- TiNbW2N4 in Pmm2, #25: MS-PBEl density of states within about 0.4 eV of the Fermi energy 0.310 states/eV per atom
- HfZrBi in Pnma, #62, Mg substitutional on Bi, 1 in 8: PBEsol density of states within about 0.4 eV of the Fermi energy 0.890 states/eV per atom
- Sr2SnBiO6 in Fm-3m, #225: TPSS density of states within about 0.4 eV of the Fermi energy 0.107 states/eV per atom
- hexagonal LiO in P63/mmc, As substituting for O, 25% As: r2SCAN+SOC (remark: doubtful) total magnetic moment per cell 0.040 μ_B, largest single-site spin moment (m_max) 0.016 μ_B
- Rh2ZnIn5(001) surface in P42/m, #84, 3.6 Å film: vdW-DF3-opt2 (remark: doubtful: it includes the strain energy of another functional's geometry) surface energy σ 1.23 J/m^2
- Ga5PAs4(100) surface in I-4m2, #119, 4.0 Å film: WC theoretical band gap 1.63 eV; vs experiment: bulk Ga5PAs4 (alloy, F-43m): band gap = 1.62 eV (300 K)
- LaRu2Ga2B in P4/mmm, #123, Cd substitutional on Ga, 1 in 8: TM density of states within about 0.4 eV of the Fermi energy 0.385 states/eV per atom
- Ti2InN MAX phase, As substitutional on In, 25% As: r2SCAN a 3.111 angstrom, cell parameter along the c axis 13.35 angstrom, average bond length at the dopant site (12 nearest neighbors) 2.844 angstrom, atomic volume change ΔΩ/Ω0 -2.145 %
- OsFeP2 in Pmc21, #26: SevenNet-0 (machine-learned potential) (remark: doubtful: it relaxed to a cell whose proportions differ from the given one's by over 8%) bulk modulus 217 GPa
- Hf4TiSSe9 in Cm, #8, nanosheet, 1 layer: HSE06+D3 mean nearest-neighbor separation 2.598 angstrom, thickness d from the bottommost to the topmost atom 3.239 angstrom, a 3.698 angstrom, lattice parameter b 31.92 angstrom
- HfNbMnCo(110) surface in F-43m, #216, 4.3 Å film: optB88-vdW (remark: doubtful) work function φ 3.75 eV
- AlNbCN in P3m1, #156, neutral Al-on-C antisite, 36-atom cell: HSE06 density of states within about 0.4 eV of the Fermi energy 0.285 states/eV per atom
- anti-CdI2-type ditantalum carbide: r2SCAN a 3.112 angstrom, cell parameter along the c axis 4.941 angstrom, density 14.99 g/cm^3, mean nearest-neighbor separation 2.189 angstrom, average distance from Ta to its 3 nearest neighbors 2.189 angstrom; vs experiment: a = 3.1, c = 4.93 Å (hexagonal), density = 15.1 g/cm³ (298 K)
- SrLa5In4 in P4/mmm, Ga substituting for In (site 2 of 2), 1 in 16: r2SCAN density of states within about 0.4 eV of the Fermi energy 0.936 states/eV per atom
- IrIn2O6(001) surface in P42/mnm, #136, 14.7 Å film: HSE06 (remark: doubtful) theoretical band gap 0.72 eV
- Nb4Ru(110) surface in C2/m, #12, 12.7 Å film: PBEsol density of states within about 0.2 eV of the Fermi energy 1.021 states/eV per atom